crystal, symmetry, case, lab value, method, remark, result
Pt2AuIn, P4/mmm, -, -, HSE06, -, DOS within ~0.2 eV of EF 0.159 states/eV per atom; average Fermi velocity 6.639 10⁵ m/s; modulus of rigidity (Hill average) 67.34 GPa; polycrystalline Young's modulus (Hill) 180.6 GPa; C11 251.4 GPa; C12 145.0 GPa
Cu3SbS2Te2, "Cmm2, orthorhombic", at the lattice parameters of Cu3VS2Te2, -, r2SCAN, -, DOS within ~0.2 eV of EF 0.165 states/eV per atom
NbIr3Si4, "R3, rhombohedral", -, -, PBEsol, -, DOS within ~0.2 eV of EF 0.457 states/eV per atom; modulus of rigidity (Hill average) 56.65 GPa; polycrystalline Young's modulus (Hill) 149.8 GPa; C11 217.5 GPa; C12 60.07 GPa; C13 122.3 GPa
BaCaMg, "I4mm, tetragonal", at the lattice parameters of BaCaZn, -, HSE06, -, DOS within ~0.2 eV of EF 0.935 states/eV per atom; average Fermi velocity 3.369 10⁵ m/s
Nb7W, I4/mmm, -, -, HSE06, -, DOS within ~0.2 eV of EF 1.005 states/eV per atom
B5N3As2, "Imm2, orthorhombic", -, -, r2SCAN, -, DOS within ~0.2 eV of EF 0.025 states/eV per atom
ScCo2Sn, Fm-3m, "+3% biaxial strain in the (001) plane, other dimensions held", "unstrained ScCo2Sn (Fm-3m): ordered moment = 0.55 μB (for Co, magnetization at 5 K)", LDA, -, DOS within ~0.2 eV of EF 0.495 states/eV per atom; average Fermi velocity 3.467 10⁵ m/s; spin polarization around the Fermi energy 58.86 %; largest local spin magnetic moment μ_spin 0.618 μB
CaCu2Sn, "R-3m, rhombohedral", at the lattice parameters of CaPd2Sn, -, r2SCAN+rVV10, -, DOS within ~0.2 eV of EF 0.210 states/eV per atom
AuNi, "Pm-3m, cubic", -, -, r2SCAN+SOC, -, DOS within ~0.2 eV of EF 1.180 states/eV per atom
Ti6SnSb2, "P-62m, hexagonal", -, -, PBEsol, "doubtful: the average over energy may be far from the value at the Fermi level itself, and can even change the other way", DOS within ~0.2 eV of EF 0.723 states/eV per atom
CoN, F-43m, at 3 GPa, -, r2SCAN, -, DOS within ~0.2 eV of EF 0.710 states/eV per atom; average Fermi velocity 5.015 10⁵ m/s
Ti3S3Se2Te, "R3, rhombohedral", uniaxial [0001] strain of +2.4%, -, AM05, -, DOS within ~0.2 eV of EF 0.346 states/eV per atom
ZrTe4, "P4/mcc, tetragonal", at the lattice parameters of TiTe4, -, LDA, -, DOS within ~0.2 eV of EF 0.280 states/eV per atom
Cd3GeN, "Pm-3m, cubic", at the lattice parameters of Mg3GeN, -, LDA, -, DOS within ~0.2 eV of EF 0.379 states/eV per atom
Tl2HgTe2, "P21/m, monoclinic", -, -, HSE06, -, DOS within ~0.2 eV of EF 0.344 states/eV per atom
full-Heusler Co2MnGa, -, +1% isotropic strain within the (111) plane, "unstrained Co2MnGa (L21, Fm-3m): ordered moment = 3 μB (for Mn)", TPSS, -, DOS within ~0.2 eV of EF 0.591 states/eV per atom; average Fermi velocity 1.964 10⁵ m/s; spin polarization around the Fermi energy 64.81 %; largest local spin magnetic moment μ_spin 2.707 μB